Calculated properties

crystal & space group & experiment & method & remark & result \\
\hline
Ta4V5WC5 & #156 & - & PET-OMAD-S (machine-learned potential) & - & isotropic shear modulus μ (Hill approximation) 101.9 GPa; aggregate Young's modulus Y (VRH) 266.8 GPa; elastic modulus C11 443.2 GPa; elastic modulus C12 130.2 GPa; elastic modulus C13 137.7 GPa; elastic modulus C33 407.5 GPa \\
Zr5Al3 & #69 & - & EAM (force field) & doubtful: it relaxed to a cell whose proportions differ from the given one's by over 8% & isotropic shear modulus μ (Hill approximation) 17.65 GPa; aggregate Young's modulus Y (VRH) 49.58 GPa; highest Gamma-point phonon wavenumber of the calculated cell 229.4 cm⁻¹; ν (Hill average) 0.405; polycrystalline longitudinal elastic wave velocity v_l 4.640 km s⁻¹; shear sound speed (polycrystalline) 1.855 km s⁻¹ \\
Ti5Sb & Cmmm & - & PET-MAD-S 1.6 (machine-learned potential) & - & isotropic shear modulus μ (Hill approximation) 39.88 GPa; aggregate Young's modulus Y (VRH) 106.2 GPa; ν (Hill average) 0.332; polycrystalline longitudinal elastic wave velocity v_l 5.311 km s⁻¹; shear sound speed (polycrystalline) 2.664 km s⁻¹; θ_D^el 340.8 K \\
CaZn4Si3 & #123 & - & PET-OMAD-S (machine-learned potential) & - & isotropic shear modulus μ (Hill approximation) 31.52 GPa; aggregate Young's modulus Y (VRH) 83.22 GPa; elastic modulus C11 114.6 GPa; elastic modulus C12 50.27 GPa; elastic modulus C13 60.05 GPa; elastic modulus C33 126.1 GPa \\
Ag2Ga2SeTe3 & #5 & - & MACE-MPA-0 (machine-learned potential) & - & isotropic shear modulus μ (Hill approximation) 14.67 GPa; aggregate Young's modulus Y (VRH) 39.07 GPa; ν (Hill average) 0.331; polycrystalline longitudinal elastic wave velocity v_l 3.219 km s⁻¹; shear sound speed (polycrystalline) 1.617 km s⁻¹; θ_D^el 173.3 K \\
BeCd3Te4 & #215 & - & HSE06 & - & isotropic shear modulus μ (Hill approximation) 19.13 GPa; aggregate Young's modulus Y (VRH) 50.15 GPa; elastic modulus C11 60.92 GPa; elastic modulus C12 35.76 GPa; elastic modulus C44 25.34 GPa; ν (Hill average) 0.311 \\
ZnAl2Se2S2 & #111 & - & SevenNet-l3i5 (machine-learned potential) & - & isotropic shear modulus μ (Hill approximation) 26.11 GPa; aggregate Young's modulus Y (VRH) 66.18 GPa; elastic modulus C11 70.93 GPa; elastic modulus C12 41.47 GPa; elastic modulus C13 34.30 GPa; elastic modulus C33 65.59 GPa \\
AgAlSiSe4 & I-4 & - & HSE06 & - & isotropic shear modulus μ (Hill approximation) 19.74 GPa; aggregate Young's modulus Y (VRH) 49.81 GPa; elastic modulus C11 53.12 GPa; elastic modulus C12 19.14 GPa; elastic modulus C13 29.81 GPa; elastic modulus C33 51.41 GPa \\
CaLaCuTe3 & #11 & - & MACE-MPA-0 (machine-learned potential) & - & isotropic shear modulus μ (Hill approximation) 12.34 GPa; aggregate Young's modulus Y (VRH) 32.65 GPa; ν (Hill average) 0.323; polycrystalline longitudinal elastic wave velocity v_l 2.954 km s⁻¹; shear sound speed (polycrystalline) 1.510 km s⁻¹; θ_D^el 158.7 K \\
CsKTe & #129 & - & PET-OMat-S (machine-learned potential) & - & isotropic shear modulus μ (Hill approximation) 5.27 GPa; aggregate Young's modulus Y (VRH) 13.71 GPa; elastic modulus C11 19.21 GPa; elastic modulus C12 4.79 GPa; elastic modulus C13 9.14 GPa; elastic modulus C33 19.82 GPa \\
Nb3WMo2 & #65 & - & MACE-MPA-0 (machine-learned potential) & - & isotropic shear modulus μ (Hill approximation) 79.87 GPa; aggregate Young's modulus Y (VRH) 217.1 GPa; ν (Hill average) 0.359; polycrystalline longitudinal elastic wave velocity v_l 5.814 km s⁻¹; shear sound speed (polycrystalline) 2.728 km s⁻¹; θ_D^el 356.4 K \\
BaCuCrS3 & #11 & - & SevenNet-0 (machine-learned potential) & - & isotropic shear modulus μ (Hill approximation) 22.65 GPa; aggregate Young's modulus Y (VRH) 58.96 GPa; highest Gamma-point phonon wavenumber of the calculated cell 295.6 cm⁻¹; ν (Hill average) 0.301; polycrystalline longitudinal elastic wave velocity v_l 4.136 km s⁻¹; shear sound speed (polycrystalline) 2.205 km s⁻¹ \\
marcasite FeS2 & Pnnm & FeS2 (Pa-3): longitudinal speed of sound = 7.87 km/s (from the elastic moduli and density); FeS2 (phase not stated): Debye temperature = 645 K (22 to 57 K, calorimetric, mean value fitted over temperature range); FeS2 (pyrite, Pa-3): shear modulus = 125.7 GPa (298 K, Voigt-Reuss-Hill average), Young's modulus = 299.9 GPa, Poisson's ratio = 0.15 (isotropic polycrystalline average), transverse speed of sound = 5.18 km/s (isotropic polycrystalline average) & MACE-MPA-0 (machine-learned potential) & - & isotropic shear modulus μ (Hill approximation) 116.5 GPa; aggregate Young's modulus Y (VRH) 290.5 GPa; ν (Hill average) 0.247; polycrystalline longitudinal elastic wave velocity v_l 8.347 km s⁻¹; shear sound speed (polycrystalline) 4.838 km s⁻¹; θ_D^el 674.0 K \\
Ta4MnSi & #124 & - & SevenNet-l3i5 (machine-learned potential) & - & isotropic shear modulus μ (Hill approximation) 43.34 GPa; aggregate Young's modulus Y (VRH) 121.0 GPa; elastic modulus C11 255.6 GPa; elastic modulus C12 190.7 GPa; elastic modulus C13 167.3 GPa; elastic modulus C33 214.7 GPa \\
LaScO3 & P-6m2 & - & MACE-MPA-0 (machine-learned potential) & - & isotropic shear modulus μ (Hill approximation) 37.37 GPa; aggregate Young's modulus Y (VRH) 100.8 GPa; elastic modulus C11 171.6 GPa; elastic modulus C12 111.2 GPa; elastic modulus C13 40.74 GPa; elastic modulus C33 276.0 GPa \\
La4H3F9 & #8 & - & PET-MAD-S 1.6 (machine-learned potential) & - & isotropic shear modulus μ (Hill approximation) 38.69 GPa; aggregate Young's modulus Y (VRH) 102.4 GPa; highest Gamma-point phonon wavenumber of the calculated cell 1134 cm⁻¹; ν (Hill average) 0.323; polycrystalline longitudinal elastic wave velocity v_l 5.140 km s⁻¹; shear sound speed (polycrystalline) 2.627 km s⁻¹ \\